DFT-LDA predicts that MgNb2O6 (Cmmm) (remark: doubtful: it includes the strain energy of another functional's geometry) has a ΔH_f of -3.16 eV atom⁻¹. Experimentally, MgNb2O6 (Pbcn) has a formation enthalpy of -2576 kJ/mol (powder, DSC heat of reaction of MgO with Nb2O5).
DFT-LDA gives MoSSe (P-6m2, no. 187) (+2% (0001) biaxial strain) a strain energy E_s of 11.26 meV/atom and a mean in-plane stress (negative in compression) of 4.955 GPa.
DFT (PBEsol) predicts that ZnMgO2 (R-3m, no. 166) has a lowest Γ-point phonon frequency excluding acoustic modes (imaginary reported as negative) of 164.4 cm⁻¹ and an average high-frequency dielectric constant of 4.030.
r2SCAN meta-GGA predicts that W2Cr (P-3m1) (remark: doubtful) has a ⟨v_F⟩ of 4.824 10⁵ m/s.
SevenNet-l3i5+D3(BJ) (machine-learned potential) predicts that LaLuO3 (lanthanum lutetium oxide) (R-3c, no. 167) has a ΔH_f of -3.63 eV atom⁻¹.
DFT (PBEsol) predicts that InSc3N4 (R-3m, no. 166) has a computed minimum direct band gap of 1.592 eV.
HSE06@PBE gives Zn2Cd3MgS6 (P3m1, no. 156) (+2% (0001) biaxial strain) a computed minimum direct band gap of 2.366 eV.
DFT (PBEsol) gives GaBP2 (R3m) (on the lattice of AlBP2) a bulk modulus B of 104 GPa.